{"formula": "LaNdAl4", "sg": "P6/mmm", "xc": "DFT (r2SCAN)", "V/N [Å^3/atom]": 23.8}
{"formula": "tetragonal Th2Ge", "sg": "I4/mcm", "xc": "DFT (r2SCAN)", "V/N [Å^3/atom]": 28.0}
{"formula": "monoclinic Li2BaCaH6", "sg": "Cm", "xc": "DFT (r2SCAN)", "V/N [Å^3/atom]": 11.5}
{"formula": "SrSn2S3", "sg": "P-3m1", "xc": "DFT (r2SCAN)", "V/N [Å^3/atom]": 25.9}
{"formula": "CsCl-type MgRh", "sg": "Pm-3m", "measured": "volume 14.88 Å³/atom (diffraction)", "xc": "DFT-PBE", "V/N [Å^3/atom]": 15.2}
{"formula": "ThCr2Si2-type BaRh2As2", "xc": "DFT-PBE", "V/N [Å^3/atom]": 21.7}
{"formula": "orthorhombic Sc2SnSe4", "sg": "Pnma", "xc": "r2SCAN+rVV10", "V/N [Å^3/atom]": 24.2}
{"formula": "tetragonal CsRu2As2", "sg": "I4/mmm", "xc": "r2SCAN+rVV10", "V/N [Å^3/atom]": 23.8}
{"formula": "cubic Be4TeO7", "sg": "F-43m", "measured": "volume 9.06 Å³/atom (diffraction)", "xc": "DFT (r2SCAN)", "V/N [Å^3/atom]": 9.1}
{"formula": "rhombohedral CsAl7", "sg": "R-3m", "xc": "DFT-PBE", "V/N [Å^3/atom]": 25.1}
{"formula": "NaLuF4", "sg": "P4/mmm", "xc": "DFT (r2SCAN)", "V/N [Å^3/atom]": 12.6}
{"formula": "EuIrP", "sg": "P213", "xc": "DFT (r2SCAN)", "V/N [Å^3/atom]": 20.4}
{"formula": "YI3", "sg": "Cmcm", "measured": "YI3 (R-3): volume 42.23 Å³/atom (293 K, diffraction)", "xc": "optB86b-vdW", "V/N [Å^3/atom]": 35.7}
{"formula": "Nb2FeNiSi2", "sg": "I-42d", "xc": "DFT (r2SCAN)", "V/N [Å^3/atom]": 14.8}
{"formula": "monoclinic Ca2BiI", "sg": "C2/c", "xc": "r2SCAN+rVV10", "V/N [Å^3/atom]": 34.6}
{"formula": "Ni2Si", "sg": "P-62m", "measured": "Ni2Si (P63/mmc): volume 10.22 Å³/atom (diffraction)", "xc": "DFT (r2SCAN)", "V/N [Å^3/atom]": 10.7}
{"formula": "β-ZrNBr", "measured": "ZrNBr (Pmmn): volume 21.37 Å³/atom (diffraction)", "xc": "r2SCAN+D4", "V/N [Å^3/atom]": 18.9}
{"formula": "orthorhombic Ca4IrAl3Si2", "sg": "Amm2", "xc": "DFT (r2SCAN)", "V/N [Å^3/atom]": 23.4}
{"formula": "tetragonal LaNi2Sb2", "sg": "P4/nmm", "xc": "DFT (r2SCAN)", "V/N [Å^3/atom]": 20.2}
{"formula": "CaSn(BO3)2", "sg": "R-3", "measured": "volume 10.96 Å³/atom (diffraction)", "xc": "r2SCAN+rVV10", "V/N [Å^3/atom]": 10.9}
{"formula": "Ca4Sb2BrCl", "sg": "I-4m2", "xc": "DFT (r2SCAN)", "V/N [Å^3/atom]": 30.7}
{"formula": "trigonal NaLuO2", "sg": "P-3m1", "xc": "DFT-PBEsol", "V/N [Å^3/atom]": 13.4}
{"formula": "tetragonal Cs2CaI4", "sg": "I4/mmm", "xc": "r2SCAN+rVV10", "V/N [Å^3/atom]": 49.9}
{"formula": "perovskite-type CeRh3B", "measured": "volume 14.56 Å³/atom (diffraction)", "xc": "DFT (r2SCAN)", "V/N [Å^3/atom]": 14.9}